Simulation summary

1. CsNbB₂O₆ (Pmn2₁, orthorhombic): r2SCAN bulk modulus B0 57 GPa
2. columbite-type manganese metavanadate: r2SCAN+U mass per unit volume 4.52 g/cm3, energy relative to the most stable decomposition products 13 meV per atom
3. ZnTa2O6 (P42212): r2SCANh computed E_gap 4.46 eV [measured: ZnTa2O6 (Pbcn): band gap = 4.36 eV]
4. MgTi₃N (magnesium titanium nitride) (Pm-3m, cubic): r2SCAN bulk modulus B0 149 GPa
5. Cu₃VTe₄ (copper vanadium telluride) (P-43m, cubic), temperature: 600, bands: hse06, carriers: holes, doping: 19: AMSET without the carriers' screening of phonons (r2SCAN's bands fitted to HSE06's, with spin-orbit coupling) S (AMSET, p = 10¹⁹ cm⁻³, T = 600 K) 380 μV/K, maximum p-type power factor at 600 K from AMSET 35.0 μW/(cm K²), maximum p-type power factor along the best axis at 600 K from AMSET 35.0 μW/(cm K²), ratio of the maximum p-type power factor along the best axis to the worst-axis power factor at the same carrier concentration (AMSET, 600 K) 1.0, ZT_max (p-type, T = 600 K, κph assumed) 1.14
6. PbSe₃ (lead selenide) (P-42₁m, tetragonal): HSE06 Nv*K* (electrons, HSE06) 1.1, minimum eigenvalue of the electron effective mass tensor at the HSE06 level 0.12 m0, effective mass m* of electrons along the axis of largest mass from the HSE06 hybrid functional 0.18 m0, HSE06 minimum direct CB1–CB2 splitting near the CBM 1.63 eV, assured Fermi surface complexity factor for electrons from HSE06 1.1, assured HSE06 electron DOS effective mass 0.17 m0
7. Si₃C₂S₂ (P4₂/nmc, tetragonal): r2SCAN+D4 enthalpy of formation -0.42 eV/atom
8. RbBaP (rubidium barium phosphide) (P-42₁m, tetragonal), element: Ba: r2SCAN+rVV10, harmonic r2SCAN+vdW rms vibrational amplitude of Ba per Cartesian direction at 298 K 0.146 Å
9. Mg₂AlNbO₆ (magnesium aluminum niobium oxide) (R3, rhombohedral): r2SCAN volume per atom 10.2 Å³ per atom
10. Ba₂Y₃Te₄F₂ (P-3m1, trigonal): r2SCAN+rVV10 photon-energy span of the optically clear window above the lowest-lying plasmon mode 0.00 eV, energy width of the hyperbolic regime 0.18 eV, chroma 16, color coordinate L* 34, CIE a* 8, color coordinate b* -14
11. Al₂CrN₃ (aluminum chromium nitride) (Cmc2₁, orthorhombic): PBEsol enthalpy of formation -0.93 eV/atom
12. β-potassium silanide: r2SCAN mass per unit volume 1.46 g/cm3, energy relative to the most stable decomposition products 38 meV per atom, cohesive energy per atom 2.69 eV/atom
13. CdGa₃₀P₃₀S (R3, rhombohedral): r2SCANh computed Eg^SOC 2.29 eV, mass per unit volume 4.17 g/cm3, energy relative to the most stable decomposition products 14 meV per atom
14. cubic lutetium oxide: DD-r2SCANH with spin-orbit coupling computed E_gap 6.44 eV [measured: band gap = 5.5 eV]
15. Ta₃Ru₂ intermetallic (R-3m, rhombohedral): a learned potential, in random cells that it relaxed and DFT didn't E_ord (MLIP energies, cells relaxed with the MLIP and not DFT) 160 meV per atom
16. NiAs-type MgSe (P63/mmc): r2SCAN bulk modulus B0 66 GPa [measured: MgSe (Fm-3m): bulk modulus = 62.8 GPa (powder, energy-dispersive X-ray diffraction under pressure)]
17. weberite-type Y₃TaO₇ (C222₁, orthorhombic), temperature: 300: Boltzmann equation in the hybrid HSE06 HSE06-BTE ⟨κl⟩ at 300 K 3.02 W/(m·K), κL along the lowest-κ direction at 300 K (HSE06, BTE) 2.44 W/(m·K), κL anisotropy (max/min) at 300 K from the HSE06 phonon BTE 1.64, mode-averaged phonon linewidth normalized by frequency at 300 K with the HSE06 hybrid functional 3.6 %, proportion of κ_lat carried by interband phonon tunnelling at 300 K in HSE06 21 %
18. ZnAl₂TiN₄ (zinc aluminum titanium nitride) (Pc, monoclinic): r2SCAN volume per atom 11.2 Å³ per atom
19. Ba₂AgF₈ (barium silver fluoride) (Immm, orthorhombic), (0 1 5) facet: r2SCAN (remark: perhaps lowered by a distortion) γ_surf 0.38 J m⁻²
20. Ca₂Al₃Zr₁₄N₁₉ (calcium aluminum zirconium nitride) (P3m1, trigonal): r2SCAN, for the best-conducting or the mean polarisation (remark: above a zero of ε1 at 0.41 eV that is too damped to count) energy of the lowest-lying plasmon mode for the most conducting or the mean polarization 14.97 eV
21. ordered Sn₀.₂Ge₀.₈Se (Pnma, orthorhombic), (0 5 1) facet: r2SCAN+rVV10 γ_surf 0.39 J m⁻²
22. LiZr2Ir2CuSn2 (R3m): r2SCAN+rVV10 mass per unit volume 10.85 g/cm3, cohesive energy per atom 5.68 eV/atom
23. Ti₆MnFe₁₄Si₇ (titanium manganese iron silicide) (R3, rhombohedral): r2SCAN volume per atom 11.2 Å³ per atom
24. MgIn2SiP4 (I-42m): r2SCAN+rVV10 modulus of rigidity (G) 36 GPa, elastic modulus 93 GPa